crystal	symmetry	case	observed	method	volume [Å³/atom]
NbCu3	Fm-3m	-	-	PBEsol	13.0
Ba2AuN	Cmcm	(001)-plane biaxial strain: +2%	-	r2SCAN	28.0
C4H2N2O4	P2_1/c	under 3 GPa	C4H2N2O4 (P21/c) at ambient pressure: volume = 10.12 Å³/atom (293 K, diffraction)	SevenNet-0+D3(BJ) (machine-learned potential)	9.0
PtPd3Ge4	Pm	-	-	r2SCAN	16.2
Cu2Bi	P6_3/mmc	-	-	PBEsol	17.3
Pb7SnS6Se2	P2/m	-	-	PBEsol	26.1
HfZrI4Cl2	C2	(001)-plane biaxial strain: -2%	-	rev-vdW-DF2	33.2
Mg2LaZnAs3	P6_3/mmc	-	-	HSE06	24.7